Simulation summary

PBEsol run on Br₆Na₂PbSr [R3] finished: atomic volume = 32.9 A^3/atom
PET-OMat-S (machine-learned potential) run on Sr2IrPtIn4 [Amm2] finished: atomic volume = 25.0 A^3/atom
r²SCAN run on As₃B₂In₄P₃ [P3m1], at a pressure of 4 GPa finished: atomic volume = 21.1 A^3/atom
PBEsol run on GePb₃S₄ [Amm2] finished: atomic volume = 23.6 A^3/atom
optPBE-vdW run on AsB₂N [P4̄m2], ε_[001] = +0.8%, uniaxial finished: atomic volume = 9.9 A^3/atom
PBEsol run on monoclinic zirconia, ε_[010] = -2.4%, uniaxial finished: atomic volume = 11.6 A^3/atom [measured: unstrained ZrO2 (P21/c): volume 11.74 Å³/atom (diffraction)]
LDA run on Cs3RbTe2 [P-4m2], -0.75% biaxial strain in the (001) plane finished: atomic volume = 51.8 A^3/atom
PBEsol run on ferroelectric orthorhombic hafnium oxide, -3% isotropic strain within the (001) plane finished: atomic volume = 10.6 A^3/atom [measured: unstrained HfO2 (P21/c): volume 11.53 Å³/atom (diffraction)]